With rigid-ion Morse (force field), we obtain for rhombohedral BaTiO₃ (space group R3m, rhombohedral) (remark: doubtful) a cell volume per atom of 13 Å³ per atom. Experimentally, it has a volume of 12.84 Å³/atom (diffraction).

With GGA-PBEsol, we obtain for BaAl₂PbO₆ (space group P4/mmm, tetragonal) (at 1.5 gigapascals) a cell volume per atom of 11 Å³ per atom.

With GGA-PBE, we obtain for face-centered cubic Rh a cell volume per atom of 14 Å³ per atom. Experimentally, it has a volume of 13.75 Å³/atom (diffraction).

Calculations on BaSrAl₈ (space group Cmmm, orthorhombic) (+0.8% axial strain in the [100] direction) with GGA-PBE yield a cell volume per atom of 23 Å³ per atom.

With GFN1-xTB (tight binding), we obtain for Ti₆CN₅ (space group P2/m, monoclinic) ((001) plane strained biaxially by +1.6%) a cell volume per atom of 9 Å³ per atom.

Calculations on Zn₆MoWN₈ (space group Pm, monoclinic) ((010) plane strained biaxially by +1%) with r²SCAN yield a cell volume per atom of 12 Å³ per atom.

Calculations on RuIr₃Ni₂Si₃ (space group P3m1, trigonal) (-3% axial strain in the [0001] direction) with GGA-PBEsol yield a cell volume per atom of 14 Å³ per atom.

Calculations on SnBi₂Te₄ (space group I4̄m2, tetragonal) with PET-OMAD-S (machine-learned potential) yield a cell volume per atom of 34 Å³ per atom.

With MACE-MPA-0 (machine-learned potential), we obtain for Ti₃TaSi₄ (space group Pmmm, orthorhombic) a cell volume per atom of 15 Å³ per atom.

With PBE+D3(BJ), we obtain for LiBi8InTe14 (space group P2/m) (-3% uniaxial strain along [010]) a cell volume per atom of 32 Å³ per atom.

With LDA+SOC, we obtain for HfZrS₂Se₂ (space group P3m1, trigonal) a cell volume per atom of 22 Å³ per atom.

Calculations on Ge₇C (space group P3m1, trigonal) with GFN1-xTB (tight binding) yield a cell volume per atom of 21 Å³ per atom.

With GGA-PBEsol, we obtain for MgCd3O4 (space group P3m1) a cell volume per atom of 15 Å³ per atom.

Calculations on D022 VNi₃ (at 1.5 gigapascals) with LDA yield a cell volume per atom of 10 Å³ per atom. In experiments on VNi3 (I4/mmm) at ambient pressure, the volume is 11.31 Å³/atom (diffraction).

With GGA-PBE, we obtain for In₄Te₂SeS (space group Cm, monoclinic) ((100) plane strained biaxially by -0.75%) a cell volume per atom of 31 Å³ per atom.

Calculations on Ge₃Se₂Te (space group Immm, orthorhombic) with PET-OMAD-S (machine-learned potential) yield a cell volume per atom of 23 Å³ per atom.